Formula  Symmetry  Theory  Remark  Atomic volume [A^3/atom]  experiment
GaH6K2Na  No. 225  GGA-PBEsol  -  12.9  -
ordered Zn0.625Cd0.375S0.25Se0.5Te0.25  No. 8  MACE-MPA-0 (machine-learned potential)  -  26.6  -
Cu6GeIn2Y6  No. 12  GGA-PBEsol  -  20.0  -
hafnium diselenide  No. 166  DFT-LDA  -  24.2  -
Ta5W3  No. 229  r2SCAN meta-GGA  -  17.1  -
Hf2NiSi2  P4/mbm  PET-OMat-S (machine-learned potential)  -  15.8  -
As2Cs2Ga2O  No. 12  r2SCAN+D4  -  26.3  -
LaO4Y  No. 8  r2SCAN meta-GGA  -  14.1  -
Al2GaP3  No. 157  r2SCAN meta-GGA  -  20.5  -
magnesium sulfate  No. 82  PET-OMAD-S (machine-learned potential)  -  17.5  MgSO4 (Pnma): volume 11.35 Å³/atom (diffraction)
U2N3  P-3m1  r2SCAN meta-GGA  -  13.7  volume 13.82 Å³/atom (diffraction)
Pd10SeS  P-1  HSE06 hybrid DFT  -  15.1  -
HgISbTe  No. 8  r2SCAN meta-GGA  -  36.6  -
palladium sulfide  No. 131  r2SCAN+rVV10  -  18.6  PdS (P42/m): volume 17.07 Å³/atom (diffraction)
CGe9  No. 8  GGA-PBEsol  -  20.2  -
ordered HgS0.5Se0.5  No. 160  r2SCAN meta-GGA  -  27.9  -
CoCuFeSn2  No. 51  r2SCAN meta-GGA  doubtful  15.9  -
Ni3PtSi8  Pm-3m  MACE-MPA-0 (machine-learned potential)  -  14.2  -
BaAu2P4  Fddd  GGA-PBEsol  -  22.1  volume 22.54 Å³/atom (293 K, diffraction)
TaPd3  Pmmn  PET-OMAD-S (machine-learned potential)  -  14.9  TaPd3 (I4/mmm): volume 15.01 Å³/atom (diffraction)
Ba3Nb2SnO9  P-3m1  r2SCAN meta-GGA  -  14.0  -
MoNbTa2W6  No. 38  GGA-PBEsol  -  16.1  -
Cu2MnZn6  No. 12  PET-OMat-S (machine-learned potential)  not the ground state  13.8  -
AgAlSiTe4  I-4  GGA-PBEsol  -  29.6  -